Q: What does rSCAN give for SnScAl2 in P4/mmm?
A: The average volume per atom is 19.2 Å³/atom.

Task: estimate the DFT (PBEsol) result for ZnLuPO in R-3m (under uniaxial strain of -1.6% in the [1-100] direction).
Answer: average volume per atom 15.3 Å³/atom

Task: estimate the SevenNet-l3i5 (machine-learned potential) result for ordered WGe0.25Si1.75 in Pmm2.
Answer: average volume per atom 13.9 Å³/atom

Task: estimate the hybrid DFT (HSE06) result for In3Pt2Pd in P-3m1.
Answer: average volume per atom 17.6 Å³/atom

Q: What does DFT (PBEsol) give for AlB2N3 in I-4m2?
A: The average volume per atom is 7.3 Å³/atom.

Task: estimate the hybrid DFT (HSE06) result for CaHfAu2 in P4/mmm.
Answer: average volume per atom 21.9 Å³/atom

Q: What does r²SCAN+D3(BJ) give for LiCa2AsO in P4/mmm?
A: The average volume per atom is 17.6 Å³/atom.

Q: What does DFT (PBEsol) give for rutile IrO2 (under uniaxial strain of +2% in the [110] direction)?
A: The average volume per atom is 10.7 Å³/atom.
In experiments on unstrained IrO2 (P42/mnm), the volume is 10.68 Å³/atom (diffraction).

Task: estimate the DFT (r2SCAN) result for α-AuTi (under uniaxial strain of +1.6% in the [001] direction).
Answer: average volume per atom 16.9 Å³/atom
When unstrained AuTi (Pm-3m) is measured, the volume is 17.23 Å³/atom (diffraction).

Q: What does DFT (PBEsol) give for InAl2P2N in I-4m2?
A: The average volume per atom is 17.6 Å³/atom.

Task: estimate the DFT (r2SCAN) result for wurtzite GaP ((11-20) biaxial strain, ε = -1.5%).
Answer: average volume per atom 19.8 Å³/atom
Experimentally, unstrained GaP (F-43m) has a volume of 20.24 Å³/atom (diffraction).

Q: What does hybrid DFT (HSE06) give for Li2KP in R-3m?
A: The average volume per atom is 21.9 Å³/atom.